Simulation summary

Crystal  Symmetry  System  Theory  Remark  Result  expt.
beta-CuCl  -  uniaxial strain ∥ [1-100]: -0.8%  r2SCAN+D3(BJ)  -  theoretical smallest direct gap 1.064 eV  unstrained CuCl (sphalerite, F-43m): band gap = 3.4 eV (4.2 K, direct)
Ba4Hf2ZrTiO12  I4mm, No. 107  -  DFT-PBEsol  -  mean electron effective mass 0.68 electron masses  -
ZnGePAs  I212121  -  PET-OMAD-S (machine-learned potential)  -  volume 21.0 Å³ per atom  -
Cd4Mg3ZnTe8  I-4m2  -  MACE-MPA-0+D3(BJ) (machine-learned potential)  -  volume 33.5 Å³ per atom  -
WAg  Cmme, No. 67  -  PET-OMat-S (machine-learned potential)  -  volume 16.9 Å³ per atom  -
Li2ZrWO6  R3, No. 146  -4.5% biaxial strain parallel to (0001)  GW (G0W0 from PBEsol)  -  theoretical smallest direct gap 4.687 eV  -
ordered Ga0.5Al1.5O3  R-3, No. 148  -  MACE-MPA-0+D3(BJ) (machine-learned potential)  -  formation energy -2.96 eV per atom  -
wurtzite MgTe  P63mc  +2.4% biaxial strain in the (11-20) plane  r2SCAN+rVV10  -  volume 34.2 Å³ per atom  unstrained MgTe (P63mc): volume = 33.00 Å³/atom (diffraction)
NbWMo2Se8  Imm2  -  DFT-r2SCAN  doubtful: it includes the strain energy of another functional's geometry  formation energy -0.74 eV per atom  -
InGaO3  R-3  +2.25% shear strain between [1-100] and [11-20]  DFT-PBE  -  mean electron effective mass 0.17 electron masses  -
W3MoS8  P-6m2  -0.75% biaxial strain in the (0001) plane  PBE+D3(BJ)  -  energy relative to the unstrained cell 1.842 meV/atom; mean in-plane stress, positive in tension -2.292 GPa  -
monoclinic CsH2PO4  P21/m, No. 11  shear strain of +3.38% between the [001] and [010] directions  HSE06@PBE  -  theoretical smallest direct gap 7.291 eV  -